Computed values

formula, space group, system, method, remark, result, expt.
CaNi2PtAl2, "Cmmm, no. 65", -, HSE, -, v_L (polycrystal) 5.586 km s⁻¹; polycrystalline transverse sound velocity 3.260 km s⁻¹; Debye temperature (elastic) 429.4 K, -
Cs5AgO2Te, "P4/mmm, no. 123", -, GAM, -, E_f -0.81 eV/atom, -
InNiF6, "R-3, no. 148", -1.5% uniaxial strain along [0001], HSE, "doubtful: the run may have ended in a false, metastable or unconverged electronic or spin state", theoretical energy gap 1.98 eV, -
GaIn3As4, Pmn21, -, HSE, -, theoretical minimum direct band gap 0.577 eV, "In0.75Ga0.25As (alloy, F-43m): band gap = 0.57 eV (12 K, band-to-band photoluminescence peak)"